Computed values

Experimentally, unstrained As2Te3 (C2/m) has a band gap of 1.0 eV (298 K). When β-As2Te3 (space group R-3m) (+0.8% biaxial strain in the (0001) plane) is calculated with r2SCAN+D3(BJ), the calculated smallest direct gap is 0.233 eV.
When Ba₄SbTe₂Cl (space group I4/mmm, No. 139) is calculated with r2SCAN+D4, the calculated smallest direct gap is 0.877 eV.
In the lab, Al0.5In0.5N (alloy, wurtzite, P63mc) shows an optical gap of 2.56 eV (film, sputtered on sapphire, degenerate n-type 10^20-10^21 cm-3, Burstein-Moss shifted). When InAlN₂ (space group R3m, No. 160) (+1.6% isotropic strain within the (10-10) plane) is calculated with evGW0@r2SCAN, the calculated smallest direct gap is 1.678 eV.
Experimentally, unstrained HfO2 (monoclinic, P21/c) has a smallest direct gap of 5.61 eV (powder, 300 K, diffuse reflectance). When monoclinic hafnium dioxide (under uniaxial strain of +3% in the [001] direction) is calculated with GW (G0W0@HSE06), the calculated smallest direct gap is 6.345 eV.
We ran r2SCANh on InAl₃P₂As₂ (space group Cmm2, No. 35) and found that its calculated smallest direct gap is 2.125 eV.
When Cu₂ZnBr₄ (space group P-42m, No. 111) is calculated with LDA, the calculated smallest direct gap is 1.150 eV.
When Cd₂HfSnO₆ (space group R3, No. 146) (-3% isotropic strain within the (0001) plane) is calculated with HSE06, the calculated smallest direct gap is 3.784 eV.
We ran HSE06 on HfRuIrAl (space group F-43m) and found that its calculated smallest direct gap is 0.689 eV and its hole mass (harmonic mean over directions) is 0.133 m_e.